Computed values

NbBr$_5$ in C2/m, No. 12 / HSE06 hybrid DFT / computed min. direct gap 2.48 eV
TmAu$_2$Ge$_2$ in I4/mmm, No. 139 / r2SCAN meta-GGA / theoretical density 12.10 g/cc / energy relative to the most stable decomposition products 171 meV/atom / density of states at the Fermi level 0.22 per eV per atom
CsAg3Se2 in P-3m1 / GGA-PBE / V/N 36.1 A^3/atom; vs lab value: CsAg3Se2 (C2/m): volume = 26.02 Å³/atom (diffraction)
double perovskite Rb$_2$KScF$_6$ in Fm$\bar{3}$m, No. 225 / GGA-PBE / magnetic moment 0.00 μB per atom